* wurtzite ZnO, +1% uniaxial strain along [1-100]: GGA-PBEsol calculated energy gap 0.69 eV [experiment: unstrained ZnO (P63mc): band gap = 3.2 eV (300 K)]
* GaAlAsSb (Pmm2, #25): r²SCAN mean atomic volume 25.9 Å3/atom
* Ni7Zn (Fm-3m, #225): GGA-PBEsol near-Fermi-level density of states (DOS, window half-width ≈ 0.2 eV) 1.239 states/eV per atom, spin polarization near EF -63.90 %, Hill-averaged shear modulus GH 98.64 GPa, E_Hill 257.1 GPa, elastic stiffness c11 293.8 GPa, elastic stiffness c12 179.4 GPa
* MoO2I2 (C2/c, #15), at 4 GPa: vdW-DF-cx near-Fermi-level density of states (DOS, window half-width ≈ 0.2 eV) 0.215 states/eV per atom
* BaSnSeTe (Pmm2, #25): optB88-vdW mean atomic volume 37.3 Å3/atom
* Ba4BiTe2Br (I4/mmm): GAM lowest optical phonon frequency at Γ (imaginary shown as negative) 39.73 1/cm
* MgSnCl6 (R-3): MACE-MPA-0 (machine-learned potential) formation enthalpy -1.32 eV/atom
* ScAlN2 (P-4m2, #115), +1% biaxial strain in the (110) plane: AM05 total energy per atom referenced to zero strain 1.038 meV/atom, direction-averaged in-plane stress σip (positive for tension) 1.435 GPa
* Rb2PdF2I2 (Pmm2, #25): PET-MAD-S 1.6 (machine-learned potential) formation enthalpy -1.77 eV/atom
* Nb2CrMn (Fm-3m, #225), -1% uniaxial strain along [001]: GGA-PBEsol (remark: without LO-TO splitting) highest Γ-point phonon frequency 272 1/cm
* Al5P3Bi2 (R3m, #160): BEEF-vdW mean atomic volume 25.4 Å3/atom
* ScNbV2P2 (I4mm, #107): AM05 (remark: doubtful: it includes the strain energy of another functional's geometry) formation enthalpy -1.05 eV/atom
* ScTeH (P-6m2): PET-OMat-S (machine-learned potential) (remark: without LO-TO splitting) highest Γ-point phonon frequency 828 1/cm
* RbMgAs3O6 (R3, #146): GGA-PBEsol hole effective mass (harmonic mean over directions) 2.092 m0, Hill-averaged shear modulus GH 12.64 GPa, E_Hill 31.17 GPa, elastic stiffness c11 26.77 GPa, elastic stiffness c12 7.12 GPa
* HfReSi (P-62m): r²SCAN mean atomic volume 15.7 Å3/atom
* InAl3P2Sb2 (C2, #5), on the lattice of InGa3P2Sb2: r²SCAN (remark: without LO-TO splitting) highest Γ-point phonon frequency 428 1/cm
* FeV (Pm-3m): HSE (remark: doubtful) near-Fermi-level density of states (DOS, window half-width ≈ 0.2 eV) 0.379 states/eV per atom, spin polarization near EF 25.66 %, largest single-site spin moment (m_max) 3.126 μB [experiment: ordered moment = 1.14 μB (CsCl type, ordered, for Fe, approximate, derived from sublattice moments of 80% ordered sample)]
* KHI2 (P6_3/mmc, #194): r2SCAN+D3(BJ) effective mass of electrons 0.60 m0
* Nb2Pd (Fmmm), +0.5% biaxial strain in the (100) plane: GGA-PBEsol lowest optical phonon frequency at Γ (imaginary shown as negative) 81.62 1/cm
* Cd2Hg2SeS2Te (Pm, #6): SevenNet-l3i5 (machine-learned potential) (remark: without LO-TO splitting) highest Γ-point phonon frequency 241 1/cm
* In3Al2N2P3 (R3m, #160), -1.2% uniaxial strain along [1-100]: PET-OMAD-S (machine-learned potential) lowest optical phonon frequency at Γ (imaginary shown as negative) 28.32 1/cm
* Ir5LiAl4 (P4/mmm), on the lattice of Ir5ZnAl4: GGA-PBEsol near-Fermi-level density of states (DOS, window half-width ≈ 0.2 eV) 0.297 states/eV per atom
* defect chalcopyrite CdAl2Te4: HSE (remark: doubtful: it includes the strain energy of another functional's geometry) formation enthalpy -0.61 eV/atom
* TaPO5 (P4/nmm, #129): r²SCAN mean atomic volume 11.9 Å3/atom [experiment: TaPO5 (P21/c): volume = 14.08 Å³/atom (diffraction)]
* CdIn2TeSSe2 (P1, #1): r2SCANh calculated energy gap 1.85 eV
* half-Heusler YPdSb, -1.2% biaxial strain in the (001) plane: DFT-LDA mean atomic volume 22.3 Å3/atom
* Ga3AlAsSb3 (Pmm2, #25), +1.2% biaxial strain in the (100) plane: HSE calculated energy gap 0.63 eV
* MoIr (P4/mmm, #123): r²SCAN volumetric mass density 16.21 g/cm^3, mean nearest-neighbor separation 2.752 Å, lattice parameter a 2.752 Å, c-axis lattice parameter 3.896 Å, mean Mo-site bond distance (CN = 12) 2.753 Å
* Al5P3As2 (Imm2, #44): r²SCAN hole effective mass (harmonic mean over directions) 0.371 m0
* Ga3AlN2P2 (Cm): r²SCAN lattice parameter a 12.85 Å, length of lattice vector b 3.503 Å, c-axis lattice parameter 6.078 Å, volumetric mass density 4.447 g/cm^3, mean nearest-neighbor separation 2.060 Å, conventional unit cell angle β 117.1 deg
* PbCd2S2Se (Cmc2_1, #36): GGA-PBEsol effective mass of electrons 0.65 m0
* Zr2PdSi2 (Immm, #71): AM05 near-Fermi-level density of states (DOS, window half-width ≈ 0.2 eV) 0.633 states/eV per atom